Simulation summary

When CuWO4 (P-1) is measured, a = 4.709, b = 5.845, c = 4.884 Å (triclinic cuproscheelite, powder x-ray diffraction, on the paper's own axes). MS2 predicts that triclinic CuWO$_{4}$ in P-1 has a cell parameter a of 4.733 angstrom, a unit-cell edge length b of 4.871 angstrom, a unit cell dimension c of 5.894 angstrom, an α of 87.71 deg, an angle between the a and c axes of 81.86 deg and an angle between the a and b axes of 86.85 deg.